According to GGA-PBE, Ge substituting for Si (next to 1 Co, 6 Ni and 6 Si) in CoNi3Si4 (space group R3) (1 in 16) has a density of states within about 0.4 eV of the Fermi level of 0.362 states/eV per atom.

At the revPBE level, F substituting for O (site 2 of 4) in HfO8Ti3 (space group P2/m) (12.5% F) shows a net spin moment of the cell of 1 μB and a largest spin moment on one atom of 0.392 μB.

At the PET-OMAD-S (machine-learned potential) level, the (100) surface of AlAs2Ga (space group P-4m2) (18.3 Å film) shows a surface energy of 0.71 J/m².

At the r²SCAN+D3(BJ) level, Bi substituting for Te in vulcanite copper(II) telluride (6.25% Bi) shows a lattice constant a of 3.188 Å, a lattice constant b of 3.965 Å, a lattice constant c of 7.063 Å, a mean distance from the doped site to its 4 nearest neighbours of 2.781 Å and a change in volume per atom of -0.405 %.

According to r²SCAN, the (11-20) surface of δ1-molybdenum mononitride (4.3 Å film) (remark: doubtful: it includes the strain energy of another functional's geometry) has a surface energy of 2.21 J/m².

At the LDA level, Cd2In2MgO8Si (space group Cm) shows a calculated band gap of 0.93 eV.

According to GGA-PBEsol, TiVSi4 (space group F222) has a density of states within about 0.4 eV of the Fermi level of 0.358 states/eV per atom.

According to GGA-PBE, Y166 (space group P6/mmm) has a lattice constant a of 5.452 Å, a lattice constant c of 8.990 Å, a density of 8.113 g/cm³, a mean distance to the nearest neighbour of 2.769 Å and a mean distance from Sn to its 6 nearest neighbours of 2.773 Å. In experiments on it, a = 5.535, c = 9.03 Å.